Computed values

With DFT-PBEsol, we obtain for TiSi in Cmmm (+1% biaxial strain in the (010) plane, other dimensions held) a density of electronic states g(E) within roughly 0.2 eV on either side of the Fermi level of 0.546 states/eV per atom, an avg. Fermi velocity vF of 4.371 10⁵ m/s, a total energy per atom referenced to zero strain of 2.307 meV/atom and a direction-averaged in-plane stress σip (positive for tension) of 3.475 GPa.
With DFT (LDA), we obtain for YSc2N3 in P4/mmm, tetragonal (+0.75% biaxial strain in the (100) plane) a total energy per atom referenced to zero strain of 1.725 meV/atom and a direction-averaged in-plane stress σip (positive for tension) of 3.361 GPa.
Calculations on β-AgBiSe2 with PET-OMat-S (machine-learned potential) yield a formation energy of -0.25 eV per atom. When AgBiSe2 (P-3m1) is measured, the formation enthalpy is -94.1 kJ/mol (298 K, EMF).
With DFT-PBEsol, we obtain for AlBN2 in P-4m2 (-1% biaxial strain in the (110) plane) an a of 2.795 Å, a lattice constant c of 4.085 Å, a density of 3.426 g/cm³, a nearest-neighbor distance averaged over all atoms of 1.687 Å, a shortest B–X distance (X in the first shell) of 1.638 Å and a longest B–neighbour distance in the first coordination sphere of 1.638 Å.
With DFT-r2SCAN, we obtain for TlSe in P6_3/mmc, hexagonal (started as NiAs type) a density of electronic states g(E) within roughly 0.2 eV on either side of the Fermi level of 0.332 states/eV per atom and a ΔE (vs. I4/mcm phase) of 63.30 meV/atom.
With DFT-PBEsol, we obtain for MnTe in P63/mmc (at 2 GPa) a V/N of 20.5 Å3/atom. Experiment gives MnTe (P63/mmc) at ambient pressure a volume of 25.08 Å³/atom (diffraction).
Calculations on AgCuAu2Sn2 in Immm, orthorhombic with revTPSS yield a density of electronic states g(E) within roughly 0.2 eV on either side of the Fermi level of 0.357 states/eV per atom.
Calculations on VSeTe in P-6m2, hexagonal (-2.4% biaxial strain in the (0001) plane) with rev-vdW-DF2 yield a density of electronic states g(E) within roughly 0.2 eV on either side of the Fermi level of 0.698 states/eV per atom, a spin polarisation in the vicinity of the Fermi level of -26.34 %, a largest single-site spin moment (m_max) of 0.799 Bohr magnetons, a total energy per atom referenced to zero strain of 8.591 meV/atom and a direction-averaged in-plane stress σip (positive for tension) of -2.596 GPa.
With DFT-PBEsol, we obtain for ordered Ta0.4Nb0.6N in P-6m2, hexagonal a V/N of 10.7 Å3/atom.
With PBE+D3(BJ), we obtain for Sn5ZnO6 in Pmm2, orthorhombic a direction-averaged hole mass mh (harmonic mean) of 1.067 m₀.
With GFN1-xTB (tight binding), we obtain for B4SbP3 in P-43m, cubic a GH of 114.6 GPa, a Young's modulus (Voigt–Reuss–Hill average) of 273.6 GPa, a stiffness matrix element C11 of 266.7 GPa, a stiffness matrix element C12 of 89.75 GPa, a stiffness matrix element C44 of 136.3 GPa and a VRH Poisson's ratio of 0.193.
Calculations on Au4InSn in C2 (+1.6% biaxial strain in the (001) plane) with PET-MAD-S 1.6 (machine-learned potential) (remark: doubtful) yield a V/N of 21.2 Å3/atom.
With DFT-PBEsol, we obtain for an isolated sheet of Hf2Sn2TeS3Se4 an electron affinity χ of 5.78 eV.
Calculations on ZrSe2 in P-3m1, trigonal with DFT (LDA) yield a V/N of 23.4 Å3/atom.
With DFT (LDA), we obtain for Ti2Ag in I4/mmm, tetragonal a density of electronic states g(E) within roughly 0.2 eV on either side of the Fermi level of 0.668 states/eV per atom and an avg. Fermi velocity vF of 3.451 10⁵ m/s.
With DFT-PBE, we obtain for Al2TaNbO8 in Cm, monoclinic (+0.75% biaxial strain in the (001) plane) a total energy per atom referenced to zero strain of 1.369 meV/atom and a direction-averaged in-plane stress σip (positive for tension) of 2.688 GPa.